Simulation summary

formula	space group	system	method	result	experimental value
BeCdSSe	No. 156	-2.4% biaxial strain in the (0001) plane	PBEsol+D3(BJ)	total energy per atom referenced to zero strain 8.810 meV per atom; direction-averaged in-plane stress σip (positive for tension) -2.944 GPa	-
CaZn2Sb2	P-3m1	-	DFT-r2SCAN	formation enthalpy -0.56 eV per atom	-
Ta	No. 229	-	DFT-PBEsol	cell volume per atom 17.7 Å3/atom	volume 18.01 Å³/atom (diffraction)
elpasolite Cs2AgSbCl6	-	-	DFT-PBE	orientationally averaged effective hole mass (harmonic average) 0.425 m0	-
tetragonal SiS2	No. 122	-3% biaxial strain in the (001) plane	PBEsol on HSE06 bands+SOC	300 K electron mobility averaged over x, y and z 151.7 cm² V⁻¹ s⁻¹; average electron mobility μe parallel to the strain plane at 300 K 146.3 cm² V⁻¹ s⁻¹; electron mobility μe normal to the strain plane at 300 K 162.5 cm² V⁻¹ s⁻¹; hole mobility at 300 K averaged over x, y and z 23.29 cm² V⁻¹ s⁻¹; 300 K average hole mobility in the plane of the applied strain 24.19 cm² V⁻¹ s⁻¹; hole mobility μh normal to the plane of strain at 300 K 21.50 cm² V⁻¹ s⁻¹	-
HfMoCP	P3m1	-	WC	D(E) averaged from about 0.2 eV below to about 0.2 eV above EF 0.445 states/eV per atom; mean Fermi velocity ⟨vF⟩ 3.209 10⁵ m/s	-
TaAlRu2	No. 123	-	r2SCAN+rVV10	formation enthalpy -0.74 eV per atom	-
rock-salt CsCl	Fm-3m	-	PET-OMAD-S (machine-learned potential)	isotropic shear modulus μ (Hill approximation) 6.57 GPa; VRH-averaged elastic modulus E 17.13 GPa; elastic constant C11 33.14 GPa; elastic constant C12 5.32 GPa; elastic constant C44 3.76 GPa; νH 0.304	CsCl (CsCl type, Pm-3m): Poisson's ratio 0.265 (286 K, Hill average from single-crystal constants, ultrasonic pulse); CsCl (Pm-3m): shear modulus 10.1 GPa (298 K, Hill average of single-crystal elastic constants, ultrasonic); CsCl (cubic, Pm-3m): Young's modulus 25 GPa (polycrystal, 293 K)
cubic GaP	-	-2.25% biaxial strain in the (001) plane	DFT-r2SCAN	conduction-band effective mass 0.31 m0	GaP (F-43m): electron mass 0.25 m_e (n-type, cyclotron mass, B along [100], pulsed-field cyclotron resonance)
sphalerite-type CdSe	-	at 3 GPa	DFT-PBEsol	calculated direct band gap 0.574 eV	CdSe (sphalerite, F-43m) at ambient pressure: band gap 1.7 eV (300 K, direct)
SrPd2Si2	No. 139	-	DFT-PBEsol	density ρ 6.536 g/cm^3; nearest-neighbor distance averaged over all atoms 2.624 angstrom; lattice parameter a 4.267 angstrom; lattice constant c 9.952 angstrom; mean bond length between the Pd site and its 4 nearest neighbours 2.462 angstrom	a = 4.31, c = 9.876 Å (X-ray powder diffraction)
NbAlC	No. 129	-	DFT-PBEsol	lowest zone-center optical phonon frequency (negative if imaginary) 124.1 cm⁻¹	-